Calculations on monoclinic NH$_{4}$FeCl$_{3}$ in Cm with r2SCAN+rVV10 yield an average volume per atom of 14 A^3/atom.

Calculations on cubic strontium niobium oxide SrNbO$_{3}$ in Fd$\bar{3}$m with r²SCAN yield an average volume per atom of 15 A^3/atom. In the lab, SrNbO3 (Pnma) shows a volume of 13.07 Å³/atom (diffraction).

With r2SCAN+rVV10, we obtain for Cr3PtN in Pm-3m (no spin) an average volume per atom of 11 A^3/atom.

With r²SCAN, we obtain for orthorhombic magnesium thorium sulfide MgThS$_{3}$ in Pnma an average volume per atom of 22 A^3/atom.

With r²SCAN, we obtain for CsScI3 in P63/mmc, No. 194 an average volume per atom of 41 A^3/atom.

With r²SCAN, we obtain for Sr3SnH2 in Cmcm an average volume per atom of 27 A^3/atom.

Calculations on cubic cesium platinum iodide Cs$_{3}$PtI in Pm$\bar{3}$m with r2SCAN+rVV10 yield an average volume per atom of 53 A^3/atom.

Calculations on monoclinic lithium silver yttrium bromide Li$_{2}$AgYBr$_{6}$ in C2 with r2SCAN+rVV10 yield an average volume per atom of 27 A^3/atom.

Calculations on tetragonal gallium titanium telluride GaTiTe in I4/mmm with r²SCAN yield an average volume per atom of 19 A^3/atom.

Calculations on orthorhombic SrIBr in Pbcm with r2SCAN+rVV10 yield an average volume per atom of 36 A^3/atom.

With r²SCAN, we obtain for monoclinic SrSiOS$_{2}$ in Cm an average volume per atom of 24 A^3/atom.

With r2SCAN+U, we obtain for triclinic nickel vanadium fluoride NiVF$_{8}$ in P$\bar{1}$ an average volume per atom of 13 A^3/atom.

Calculations on Na3CrO4 in I-42m with r2SCAN+U yield an average volume per atom of 14 A^3/atom.

With GGA-PBE, we obtain for monoclinic lithium silicide Li$_{13}$Si$_{3}$ in C2/m an average volume per atom of 15 A^3/atom.

Calculations on hexagonal tantalum rhenium silicide TaReSi in P$\bar{6}$2m with r²SCAN yield an average volume per atom of 15 A^3/atom.

Calculations on KSnAs in P63mc with r2SCAN+rVV10 yield an average volume per atom of 31 A^3/atom. In the lab, it shows a volume of 31.21 Å³/atom (diffraction).

With r2SCAN+U, we obtain for Ni3Co2MnO8 in R-3m an average volume per atom of 10 A^3/atom.

Calculations on TlCdCl3 in Pnma with GGA-PBE yield an average volume per atom of 28 A^3/atom. In the lab, TlCdCl3 (Pnma) shows a volume of 26.44 Å³/atom (diffraction).

With r2SCAN+rVV10, we obtain for Pb3WO6 in Cm an average volume per atom of 16 A^3/atom.

Calculations on orthorhombic LaSCl in Pnma with GGA-PBE yield an average volume per atom of 25 A^3/atom. In the lab, LaSCl (Pbcm) shows a volume of 28.01 Å³/atom (diffraction).

Calculations on orthorhombic barium cerium oxide Ba$_{2}$Ce$_{2}$O$_{5}$ in Ima2 with r²SCAN yield an average volume per atom of 20 A^3/atom.

With r2SCAN+rVV10, we obtain for orthorhombic KMg$_{4}$Bi$_{3}$ intermetallic in Cmcm an average volume per atom of 31 A^3/atom.

With r²SCAN, we obtain for hexagonal lithium europium fluoride LiEuF$_{3}$ in P6$_{3}$/m an average volume per atom of 11 A^3/atom.

Calculations on rhombohedral magnesium scandium niobium oxide Mg$_{2}$ScNbO$_{6}$ in R3 with r2SCANh yield an average volume per atom of 11 A^3/atom.